DFT results

According to DFT (r2SCAN), GeNbSi2C3Sn [No. 8] has a mean distance d_avg of the 4 nearest atoms from the Nb site of 2.291 Å.
At the r²SCAN+SOC level, Zr2MoAu [No. 123] shows a formation energy of -0.4 eV per atom.
According to DFT-PBEsol, ZrTiCo2Si2 [No. 74] has a density of states within about 0.4 eV of the Fermi energy of 0.739 states/eV per atom, a Hill shear modulus of 99.85 GPa, a Hill-averaged Young's modulus of 252.0 GPa, a frequency of the highest optical mode at Γ in the computed cell of 435.8 1/cm, a formation energy referenced to the P4/nmm phases of ZrCoSi and TiCoSi of 23.25 meV/atom and a Voigt-Reuss-Hill Poisson ratio ν_VRH of 0.262.
At the EDIP (force field) level, 27R-SiC (+0.8% biaxial strain in the (0001) plane) shows a strain energy of 2.081 meV/atom and a mean biaxial stress (tension positive) of 3.987 GPa.
At the hybrid DFT (HSE06) level, HfTi2C [No. 65] (remark: doubtful: it includes the strain energy of another functional's geometry) shows a formation energy of -0.5 eV per atom.
At the hybrid DFT (HSE06) level, W2TaB2 [P4/mbm] (remark: without LO-TO splitting) shows a highest-frequency Γ mode without LO–TO splitting of 603 1/cm.
At the DFT (r2SCAN) level, MgZnO2 [No. 160] (at 4 GPa) shows a unit-cell parameter a of 3.201 Å, a lattice constant c of 15.57 Å, a ρ of 4.388 g/cm³, an average nearest-neighbour interatomic distance of 1.949 Å, a minimum distance from O to its nearest neighbors of 1.944 Å and a maximum first-shell O–neighbour separation r_max of 1.968 Å.
According to DFT-PBEsol, HfGeO4 [No. 47] has a B_0 of 219 GPa. Experimentally, HfGeO4 (I41/a) has a bulk modulus of 242 GPa (high-pressure angle-dispersive powder X-ray diffraction).
At the r²SCAN+D4 level, GaBrI2 [No. 2] (at 8 GPa) shows a calculated band-gap energy of 1.4 eV.
At the DFT (LDA) level, RbInGeBr6 [No. 149] shows a CBM effective mass of 0.74 mₑ.
At the BEEF-vdW level, Al2BiSbTe4 [P2/m] (on the lattice of Al2BiAsTe4) shows a density of states within about 0.2 eV of the Fermi energy of 0.408 states/eV per atom.
According to hybrid DFT (HSE06), cubic MnZrF6 (-1% biaxial strain in the (001) plane) has a calculated band-gap energy of 5.5 eV.
According to DFT-PBEsol, Au2Al2SSe3 [No. 5] (remark: doubtful) has a harmonic mean of the directional hole effective masses of 0.896 mₑ.
According to DFT (r2SCAN), La3O4Cl [No. 123] has a wavenumber of the lowest-lying optical phonon at the Brillouin zone centre (negative if imaginary) of -27.53 1/cm, a relative permittivity ε_r (electronic contribution, averaged over directions) of 3.932, an orientationally averaged refractive index in the long-wavelength limit of 1.983 and an extraordinary minus ordinary refractive index of -0.169.
According to PBEsol+DMFT, Nb2GaC [No. 160] has a largest local d moment surviving at long times in the paramagnet of 0.089 Bohr magnetons, a maximum instantaneous local moment of a d shell of 1.694 Bohr magnetons and a QP mass enhancement of 1.079.
At the optPBE-vdW level, Ag2AlF5 [Immm] shows a cell volume per atom of 14 Å^3/atom.
At the PET-MAD-S 1.6 (machine-learned potential) level, rutile SnO2 [P42/mnm] (+1.5% biaxial strain in the (100) plane) shows a strain energy of 4.972 meV/atom and a mean biaxial stress (tension positive) of 4.271 GPa.
At the DFT-PBEsol level, NaCdTeI [No. 160] shows a calculated band-gap energy of 1.1 eV.
According to PBE0, Al4PAs2Sb [No. 160] has a calculated band-gap energy of 1.8 eV.
At the r²SCAN+D3(BJ) level, hcp Au [No. 194] (-0.5% uniaxial strain along [11-20]) shows a cell volume per atom of 17 Å^3/atom. Experimentally, unstrained Au (P63/mmc) has a volume of 17.77 Å³/atom (diffraction).
According to HSE12+SOC, Ge3C [No. 156] has a calculated band-gap energy of 0.0 eV.
According to HSEsol, LiAuGe2 [No. 187] (remark: doubtful: the gap is so narrow that the bands may be crossed or inverted) has a calculated minimum vertical band gap of 0.719 eV.
According to hybrid DFT (HSE06), CsCuC2 [No. 123] (remark: without LO-TO splitting) has a highest-frequency Γ mode without LO–TO splitting of 2030 1/cm. In experiments on CsCuC2 (P42/mmc), the highest zone-centre phonon is 1945 cm⁻¹ (powder, Raman).
At the PBE0 level, In4GaAsSb4 [No. 44] (at 1.5 GPa) shows a calculated band-gap energy of 0.9 eV.
According to DFT (r2SCAN), Ni4MgSb [No. 12] has a density of states within about 0.2 eV of the Fermi energy of 0.668 states/eV per atom.
At the AM05 level, PdCd [Pm-3m] (remark: doubtful) shows an average Fermi velocity of 7.998 10⁵ m/s.
According to DFT (r2SCAN), Ti3NbN4 [No. 25] has a total magnetic moment per atom of 0.3 μB per atom.
At the hybrid DFT (HSE06) level, AuCuGa2O4 [P-6m2] (at 4 GPa) shows a volumetric strain of -2.256 %.
According to hybrid DFT (HSE06), TaPt [Cmcm] (+3% biaxial strain in the (010) plane, other dimensions held) has a density of states within about 0.2 eV of the Fermi energy of 0.485 states/eV per atom, an average Fermi velocity of 4.215 10⁵ m/s, a strain energy of 49.79 meV/atom and a mean biaxial stress (tension positive) of 15.11 GPa.
At the DFT-PBEsol level, In3PSb2 [P3m1] shows a wavenumber of the lowest-lying optical phonon at the Brillouin zone centre (negative if imaginary) of 23.11 1/cm.
At the DFT (r2SCAN) level, In2CuAg [No. 6] (remark: without LO-TO splitting) shows a highest-frequency Γ mode without LO–TO splitting of 157 1/cm.
According to TASK, ZnHfF6 [No. 148] has a CBM effective mass of 2.68 mₑ.